- ordered Hf₀.₅Ti₀.₅H₂ in R3̄m, rhombohedral, Fe substituting for Ti, 1 out of 4: DFT-PBEsol (remark: doubtful: it includes the strain energy of another functional's geometry) energy of substitution 2.17 eV
- HfTa₂WO₈ in P1̄, triclinic: LAK N(E) within ~0.4 eV of EF 0.450 states/eV per atom
- Zr₂OsCu in P4/mmm, tetragonal, neutral vacant Cu site, 32-atom cell, chemical potentials of the pure elements: PET-MAD-S 1.6 (machine-learned potential) defect formation energy 1.02 eV
- CSi₅ in P6̄m2, hexagonal: GFN1-xTB (tight binding) N(E) within ~0.4 eV of EF 0.141 states/eV per atom
- ordered Zr₀.₅Ti₀.₅S₁.₅Se₀.₅ in P3m1, trigonal, Sb substituting for S (site 3 of 3), 1 out of 12: vdW-DF-cx (remark: doubtful) net spin magnetisation per cell 0.273 μB, maximum site-projected spin moment 0.060 μB
- MnCoAs in Pmm2: DFT (LDA) (remark: doubtful: it includes the strain energy of another functional's geometry) E_form -0.09 eV atom⁻¹
- fcc In, neutral vacancy, 27-atom cell, chemical potentials of the pure elements: DFT-PBEsol (remark: doubtful: it includes the strain energy of another functional's geometry) defect formation energy 0.67 eV [lab value: In (I4/mmm): vacancy formation energy 0.49 eV]
- zinc-blende GaP in F-43m, (110) surface, 15.4 Å film: DFT (r2SCAN) calculated band gap 1.37 eV [lab value: GaP (F-43m): band gap 2.24 eV (p-type)]
- Pb2Bi2Fe2ZrTiO12 in C2: DFT (r2SCAN) (remark: not the ground state; doubtful) directionally averaged hole effective mass (harmonic mean) 0.566 m₀
- Mg₃ScAg₄ in Im3̄m, cubic: DFT-PBE crystallographic density Dx 5.949 g/cm³, ⟨dNN⟩ 2.920 Å, lattice constant a 6.744 Å, average distance from Sc to its 8 nearest neighbors 2.920 Å, average distance from Mg to its 8 nearest neighbors 2.920 Å
- MnP-type NiSi (1 0 0) in Pnma, orthorhombic, d_slab = 12.8 Å: PBE+D2 calculated band gap 0.00 eV [lab value: bulk NiSi (Pnma): band gap 0 eV (a metal, no gap)]
- RbLaS2 in R-3m, neutral La-on-Rb antisite, under -2% of biaxial strain in the (0001) plane, 28-atom cell: hybrid DFT (HSE06) calculated largest energy gap near the Fermi level 2.629 eV, calculated occupied-unoccupied gap 0.251 eV, maximum site-projected spin moment 0.288 μB [lab value: RbLaS2 (R-3m): band gap 3.84 eV (doped, band edge in photoluminescence excitation)]
- alpha-quartz SiO₂ (0001) in P3₂21, trigonal, d_slab = 10.9 Å: DFT-PBE calculated smallest direct gap 3.922 eV [lab value: bulk SiO2 (P42/mnm): optical gap 8.75 eV (single crystal, 290 K, optical absorption threshold)]
- In₂Al₂N₃P (0 1 0) in Cm, monoclinic, d_slab = 8.8 Å: MACE-MPA-0+D3(BJ) (machine-learned potential) γ_surf 1.32 J m⁻²
- β-AlGaO₃: PET-OMAD-S (machine-learned potential) average volume per atom 10.1 Å³/atom
- CaGaGeH in P3m1, trigonal: HSE06@PBE calculated band gap 0.91 eV